Calculated properties

1. Cu2ZnSiS3Se (space group No. 8): DFT (PBEsol) (remark: doubtful) ε(0) 11
2. K3Mg2BiO6 (space group C2/m): DFT (PBEsol) average volume per atom 14 Å3/atom
3. ordered Cd0.5Hg0.5S (space group No. 115): hybrid DFT (HSE06) (remark: doubtful: it includes the strain energy of another functional's geometry) ΔE_mix vs. F-43m CdS and F-43m HgS 0.617 meV atom⁻¹
4. CaPbCl4 (space group No. 123): optB88-vdW (remark: without LO-TO splitting) highest-frequency Γ mode without LO–TO splitting 216 cm^-1
5. TaNb2MoP4 (space group No. 25): DFT (PBEsol) electrical resistivity at 300 K 37 μΩ-cm
6. Y2Ir2In (space group Immm), +1.5% biaxial strain in the (100) plane: DFT (r2SCAN) (remark: without LO-TO splitting) highest-frequency Γ mode without LO–TO splitting 185 cm^-1
7. CuF3 (space group C2/m): r2SCAN+D3(BJ) (remark: doubtful) c-axis length 4.741 Å
8. Ba2CaMoO6 (space group No. 12): DFT (r2SCAN) E_form -3.0 eV atom⁻¹
9. Ga2Al5As5Bi2 (space group No. 160): DFT (PBEsol) softest optical mode frequency at q = 0 (negative if unstable) 23.55 cm^-1
10. Al4BNSb4 (space group No. 160): DFT (PBEsol) DOS within ~0.2 eV of EF 0.194 states/eV per atom
11. YNi2Zn (space group No. 166): DFT (r2SCAN) E_form -0.4 eV atom⁻¹
12. Au3Sn4 (space group No. 12): WC softest optical mode frequency at q = 0 (negative if unstable) 32.35 cm^-1
13. CO2 (space group P42/mnm), at 6 GPa: DFT (LDA) average volume per atom 10 Å3/atom [measured: CO2 (Pa-3) at ambient pressure: volume = 14.82 Å³/atom (150 K, diffraction)]
14. ordered Ti2Mo0.5W0.5Al3 (space group No. 12), uniaxial [010] strain of -0.8%: optB88-vdW DOS within ~0.4 eV of EF 0.637 states/eV per atom
15. BaSrSn (space group F-43m): hybrid DFT (HSE06) average volume per atom 47 Å3/atom
16. ordered Sc0.25In0.5Al0.25N (space group No. 38), at a pressure of 10 GPa: DFT (r2SCAN) average volume per atom 13 Å3/atom
17. BeCd3S2Se2 (space group No. 160): SG4 me* 0.12 m₀
18. Mn2AlSi2 (space group No. 164): hybrid DFT (HSE06) (remark: not the ground state) magnetic moment 1.1 μ_B/atom
19. Na6AsPS8 (space group Pm): PET-MAD-S 1.6 (machine-learned potential) Voigt–Reuss–Hill shear modulus 5.09 GPa, E_Hill 14.34 GPa, highest phonon frequency at q = 0 for the cell used in the calculation 537.8 cm^-1, ΔE_mix vs. Pmn21 Na3AsS4 and Pmn21 Na3PS4 -0.062 meV atom⁻¹, ν_VRH 0.409, aggregate compressional wave velocity VP 4.089 km s⁻¹
20. WSi (space group No. 198): DFT (LDA) average volume per atom 14 Å3/atom
21. LuZnAsO (space group No. 166): BLYP hole effective mass mh* harmonically averaged over directions 0.324 m₀
22. Sc5Co4Ni (space group P4/mmm): DFT (r2SCAN) average volume per atom 16 Å3/atom
23. Ba3SrCa2S6 (space group No. 8): hybrid DFT (HSE06) average volume per atom 29 Å3/atom
24. ordered Sn0.6Si0.3Ge0.1 (space group No. 160), uniaxial [11-20] strain of -1%: DFT (r2SCAN) average transverse strain 0.251 %